Calculated properties

Within PBEsol, B19 TiPd (-3.6% [100] uniaxial strain) is found to have a volume of 14.9 Å³ per atom. Measurements on unstrained TiPd (Pm-3m) find a volume of 16.08 Å³/atom (diffraction).

Ba₃Nb₂ZrO₉ (P-3m1, #164) was studied in vdW-DF-cx, where its theoretical band gap equals 0.00 eV.

Rh₂AuGe (Fm-3m, #225) (constrained to the Rh₂CuGe lattice) was studied in HSE06, where its elastic constant C44 equals 30.43 GPa, its Poisson's ratio (Hill average) equals 0.452, its longitudinal speed of sound in a polycrystal equals 5.367 km/s, its transverse speed of sound in a polycrystal equals 1.588 km/s and its elastic Debye temperature equals 229.3 K.

Cs₂SiH₆ (Fm-3m, #225) was studied in HSE06, where its lattice constant a equals 8.537 Å, its density equals 3.202 g/cm³, its mean distance to the nearest neighbour equals 1.930 Å, its shortest distance from Si to its first shell of neighbours equals 1.607 Å and its longest distance from Si to its first shell of neighbours equals 1.607 Å.

C₆H₂Br₂N₂O (P2₁2₁2₁, #19) (under 3 GPa) was studied in r2SCAN+D3(BJ)-ATM, where its volume equals 12.1 Å³ per atom. Experiment gives C6H2Br2N2O (P212121) at ambient pressure a volume of 13.87 Å³/atom (200 K, diffraction).

LiScSeTe (R3m, #160) was studied in PET-OMat-S+D3(BJ) (machine-learned potential), where its bulk modulus equals 34 GPa.

Within HSE06, In₄SeS (P-3m1, #164) is found to have a density of states within about 0.4 eV of the Fermi level of 0.225 states/eV per atom.

Within HSE06+D3(BJ), FeTeCl₇ (P1, #1) (under 4 GPa) is found to have a largest spin moment on one atom of 3.961 μB.